Computed values

Crystal & Symmetry & Case & Method & Remark & Result & lab value \\
\hline
kalsilite (KAlSiO4) & P63 & - & DFT (PBE) & - & conduction-band effective mass 0.50 m_0 & - \\
orthorhombic SrCd2O3 & Cmmm & - & CHGNet 0.3.0 (machine-learned potential) & without LO-TO splitting & highest phonon wavenumber at q = 0 (without LO–TO splitting) 559 cm-1 & - \\
hexagonal RuCo5Cu & P-6m2 & +2.4% shear deformation between [0001] and [1-100] & DFT (PBE) & - & net spin moment 1.05 Bohr magnetons per atom & - \\
MoSSe & P-3m1 & - & GW (G0W0 from PBE) & doubtful & calculated electronic band gap 0.94 eV & MoSSe (P3m1): band gap = 1.96 eV (film, 1 layer, 13 K, scanning tunnelling spectroscopy) \\
cubic MnCrGa2 & Fm-3m & - & DFT-LDA & - & cell volume per atom 12.3 Å^3/atom & - \\
Nb3W2Mo & P3m1 & - & WC & - & density of states N(E) averaged over approximately E_F ± 0.2 eV 0.641 states/eV per atom & - \\
monoclinic Sr4RhTaO8 & C2/m & - & DFT (PBEsol) & - & ΔH_f -2.64 eV per atom & - \\
Rh2O3(II)-type indium sesquioxide & - & -3.6% strain applied along the [001] axis & DFT (r2SCAN) & - & conduction-band effective mass 0.18 m_0 & unstrained In2O3 (Ia-3): electron mass = 0.3 m_e (density-of-states) \\